Simulation summary

HfZr5N6 (space group P-6m2), +2% biaxial strain in the (10-10) plane, other dimensions held; r2SCAN; theoretical electronic band gap: 0.00 eV
LiPd2Zn (space group Fm-3m); PET-MAD-S 1.6 (machine-learned potential); atomic volume: 13.5 Å3/atom
ordered Al₀.₅Ga₁.₅O₃ (space group R3); PBE+D3; theoretical lowest direct band-gap energy E_dir: 3.329 eV [measured: Al0.5Ga1.5O3 (alloy, monoclinic beta, C2/m): band gap = 5.15 eV (film, XPS energy loss onset)]
greenockite (cadmium sulfide), (112̄0) in-plane biaxial strain of +1.2%; PBEsol (remark: without LO-TO splitting); highest Γ-point phonon frequency: 291 cm-1 [measured: CdS (F-43m): highest zone-centre phonon = 246 cm⁻¹ (film, 4.1 nm, 100 K, in situ resonant Raman)]
ordered InSe₀.₅S₀.₅ (space group P6̄m2); r²SCAN+D3(BJ); mh* (harmonic average over directions): 0.238 m0
ordered Mg₀.₅Zn₀.₅S₀.₅Se₀.₅ (space group P3m1), +2.4% biaxial (0001) strain at constant perpendicular cell length; MACE-MPA-0 (machine-learned potential); E_strain: 10.67 meV per atom; direction-averaged in-plane stress σip (positive for tension): 2.872 GPa
MnFeCoNi (space group Pmm2); r2SCAN (remark: doubtful: it includes the strain energy of another functional's geometry); formation energy from the elements: 0.12 eV/atom
NiWO4 (space group P2/c), +1.5% uniaxial strain along [001]; HSEsol; highest spin magnetic moment among all atomic sites: 1.704 Bohr magnetons [measured: unstrained NiWO4 (P2/c): ordered moment = 2.25 μB (single crystal, for Ni, single-crystal neutron diffraction)]
CrS2 (space group I-42d); SevenNet-l3i5 (machine-learned potential) (remark: doubtful: it includes the strain energy of another functional's geometry); formation energy from the elements: -0.36 eV/atom
CdZn₅O₆ (space group P3m1); PBE; atomic volume: 13.1 Å3/atom
Y6ScInN8 (space group C2/m), +1.5% uniaxial strain along [100]; r2SCAN; cell parameter a: 22.57 angstrom; lattice parameter b: 3.406 angstrom; length of lattice vector c: 5.913 angstrom; mass per unit volume: 5.910 g/cm3; ⟨dNN⟩: 2.394 angstrom; shortest bond length from Y to its first coordination sphere: 2.379 angstrom
tungsten hexachloride (space group Im3̄m), (001) in-plane biaxial strain of -0.5%; LDA; E_strain: 0.653 meV per atom; direction-averaged in-plane stress σip (positive for tension): -0.190 GPa